First-principles data

CeSi2 (cerium disilicide) [I4_1/amd, #141], (110) face, film thickness 10.0 Å by DFT-HSE06 -> calculated E_gap 0.00 eV [experiment: bulk CeSi2 (I41/amd): band gap 0 eV (a metal, no gap)]
YAuSi [P6_3mc, #186], Zr_{Y} center, on 1 of 8 sublattice sites by DFT-PBEsol -> substitution energy E_sub 0.98 eV
Ti5As2S [Pbam], (010) surface, 15.1 Å film by DFT-PBEsol -> surface energy 2.11 J/m²
Ba2H3I [P-3m1], (11-20) surface, 4.4 Å film by DFT-PBEsol -> ionization potential (IP) 4.40 eV
PtPd14Bi [Amm2], neutral Pd vacancy (site 5 of 7), 32-atom cell, from the pure elements by DFT-HSE06 (remark: doubtful: it includes the strain energy of another functional's geometry) -> formation energy 1.35 eV
Li2TiO3 (lithium metatitanate) [C2/c, #15], (010) face, film thickness 8.6 Å by DFT-PBEsol -> ionization potential (IP) 6.46 eV
AgC4N3 (silver(I) tricyanomethanide) [Ima2, #46], nanosheet, 2 monolayers by HLE16 -> directionally averaged hole effective mass (harmonic mean) 6.017 m₀
NbAuAl [I4mm, #107], v_{Al}⁰ center, 27-atom supercell, referenced to the pure elements by r2SCAN+SOC -> formation energy 1.73 eV
SnGe4SiN8 [F-43m, #216], Si_{Ge}⁰ center, 28-atom supercell, referenced to the pure elements by DFT (LDA) (remark: doubtful: it includes the strain energy of another functional's geometry) -> formation energy -2.16 eV
Y2Se3S [P1] by DFT-HSE06 -> calculated E_gap 2.40 eV
Sr4AuN2I [R-3m, #166], Te_{I} center, on 1 of 4 sublattice sites by r2SCAN+D4 (remark: doubtful: it includes the strain energy of another functional's geometry) -> substitution energy E_sub 1.84 eV
ZrTaSn2S8 [P2/m, #10], In_{Sn} center (site 2 of 2), on 1 of 4 sublattice sites by DFT (LDA) (remark: doubtful: the average over energy may be far from the value at the Fermi level itself, and can even change the other way) -> mean density of states in a window of roughly ±0.4 eV centred on E_F 0.368 states/eV per atom